compound  symmetry  system  method  remark  mean atomic volume [Å^3/atom]  experiment
CdPb3Se2Te2  R3m  -  PET-MAD-S 1.6 (machine-learned potential)  -  30.5  -
TlSiP  R3m  -  BLYP  -  27.2  -
InGaSc5Sb7  R3m  -  DFT-r2SCAN  -  34.8  -
1T-NbSe2  -  -  rVV10  -  22.7  NbSe2 (P-6m2): volume = 22.24 Å³/atom (diffraction)
Sn3Pd2  P-3m1  -  DFT-PBEsol  -  21.0  -
rhombohedral BiFeO3  R3c  -  DFT-PBEsol  -  12.1  volume = 12.48 Å³/atom (diffraction)
Rh4TiHf3As4  Pm  -  DFT-PBEsol  -  15.6  -
RuCu3Al8  C222  +2.4% biaxial strain in the (010) plane  DFT-r2SCAN  -  15.0  -
Au2LiSb  P4/mmm  -  PET-MAD-S 1.6 (machine-learned potential)  -  18.9  -
Pt2NbSe4Te2  Cm  -1% uniaxial strain along [010]  rev-vdW-DF2  -  23.2  -
Ni5Ti  C2/m  -  DFT-HSE06  -  11.1  -
γ-SnCu3  -  at 8 GPa  AM05  -  13.1  SnCu3 (Cmcm) at ambient pressure: volume = 14.29 Å³/atom (293 K, diffraction)
In2TlCsICl3  Pm  -  PET-MAD-S 1.6 (machine-learned potential)  -  38.1  -
Br  Fmmm  -  PET-MAD-S 1.6+D3(BJ) (machine-learned potential)  doubtful: it relaxed to a cell whose proportions differ from the given one's by over 8%  33.6  Br (Cmce): volume = 32.25 Å³/atom (80 K, diffraction)
Y4O3  I4/mmm  -  WC  -  16.0  -
Sr3Al2O6  I4/mmm  +1.2% biaxial strain in the (100) plane  DFT-PBEsol  -  12.9  -
Si5Ge6C  Pm  at 6 GPa  r²SCAN+SOC  -  18.5  -
C2HCl5  P21/c  -  r²SCAN+D3(BJ)  -  20.5  -
Al4NP2As  P3m1  at 7.5 GPa  GFN1-xTB (tight binding)  -  17.8  -
BiLuO4  I41/amd  -  DFT-PBEsol  -  14.9  -
Al6Pt5  Immm  -  DFT-PBEsol  -  15.0  -
Ba3Ga2Ge2  Immm  -1.2% biaxial strain in the (001) plane  DFT-r2SCAN  -  30.7  -
NbTaLi2O6  R3  -  MACE-MPA-0 (machine-learned potential)  -  11.0  -
Zn4CdMgO6  P3  -  DFT-PBEsol  -  12.5  -